Simulation summary

formula, space group, system, method, remark, result, experimental value
GdSF, P4/nmm, -, HSE06+SOC, -, calculated band gap 1.7 eV, band gap 2.53 eV (optical absorption edge)
Cd2HgSeTe2, Imm2, -, hybrid DFT (HSE06), -, calculated band gap 0.0 eV, -
Mg2Ti2Ir2InAl, P-4m2, -, GW (G0W0@PBEsol), -, calculated band gap 1.1 eV, -
Sr2Sn, Pnma, -, HSE06@PBE, -, calculated band gap 0.6 eV, -
Ti2BN, Cmcm, +1.5% uniaxial strain along [010], PET-OMat-S (machine-learned potential), -, "energy relative to the unstrained cell 2.319 meV/atom; uniaxial stress, positive in tension 4.769 GPa", -
Li2Ba2BiSb, Imma, "biaxial ε_∥ = +1%, (001) plane", hybrid DFT (HSE06), -, lattice constant a 7.122 Å; lattice constant b 7.120 Å; lattice constant c 15.18 Å; density 5.346 g/cm³; mean distance to the nearest neighbour 3.125 Å; shortest distance from Bi to its first shell of neighbours 3.005 Å, -
Na2CdSTe, P3m1, -, PBEsol+D3, -, elastic Debye temperature 225.6 K, -
Ti7In4, R-3m, -0.5% strain applied along the [0001] axis, MACE-MPA-0 (machine-learned potential), -, "energy relative to the unstrained cell 0.239 meV/atom; uniaxial stress, positive in tension -0.793 GPa", -
CuCoP2O7, C2, external pressure of 8 GPa, DFT-PBEsol, -, volume 10 Å³ per atom, "CuCoP2O7 (P1) at ambient pressure: volume 10.79 Å³/atom (293 K, diffraction)"
RaCaScNbO6, F-43m, -, hybrid DFT (HSE06), doubtful, hole mass (harmonic mean over directions) 1.345 m_e, -
TaRh3, P63/mmc, -, DFT (r2SCAN), -, density of states within about 0.2 eV of the Fermi level 0.644 states/eV per atom, -
Fe3PtMn4, Pmmm, -, PET-OMat-S (machine-learned potential), -, energy of formation 0.0 eV per atom, -
CaGaP2O8, C2/m, -, MACE-MPA-0 (machine-learned potential), -, lowest optical phonon at the zone centre (negative if imaginary) -57.13 cm⁻¹, -
TiRuRhIn, F-43m, -, DFT (r2SCAN), -, bulk modulus 205 GPa, -
BaCuTiH6, F-43m, -, DFT-PBEsol, "doubtful: the cells may differ in a second way, such as a distortion that only some of them made, so their differences needn't come from the stated change", net moment 0.1 μB per atom, -
HfTiNi2Si2, Amm2, "+3% biaxial strain in the (001) plane, other dimensions held", optB86b-vdW, "doubtful: the average over energy may be far from the value at the Fermi level itself, and can even change the other way", density of states within about 0.2 eV of the Fermi level 0.601 states/eV per atom, -
CeCuHf2N4, Cmcm, +0.8% biaxial strain in the (001) plane, hybrid DFT (HSE06), -, calculated band gap 0.0 eV, -
LiAlSn2O6, Pmm2, -, DFT-PBEsol, -, density of states within about 0.2 eV of the Fermi level 0.090 states/eV per atom, -
CsLi3Ta4O12, Im-3, -, DD-r2SCANH, -, calculated smallest direct gap 4.242 eV, -
VHfTaS6, R3, constrained to the VHfTaSe6 lattice, rev-vdW-DF2, -, net moment 0.2 μB per atom, -
In5AlP5Sb, P3m1, -, DFT-PBEsol, -, elastic constant C44 25.43 GPa; Poisson's ratio (Hill average) 0.301; Vickers hardness (empirical estimate) 4.372 GPa; longitudinal speed of sound in a polycrystal 4.656 km/s; transverse speed of sound in a polycrystal 2.486 km/s; elastic Debye temperature 279.3 K, -
Hf2TaTiO8, C222, -, DFT (LDA), -, density of states within about 0.4 eV of the Fermi level 0.395 states/eV per atom; spin polarisation near the Fermi level 55.06 %; largest spin moment on one atom 0.576 μB, -
MgZn5Se2Te4, P3m1, -1.2% biaxial strain in the (0001) plane, DFT (r2SCAN), -, calculated smallest direct gap 1.214 eV, -
NaScPb2O6, R3, -, hybrid DFT (HSE06), -, mean electron mass 0.37 electron masses, -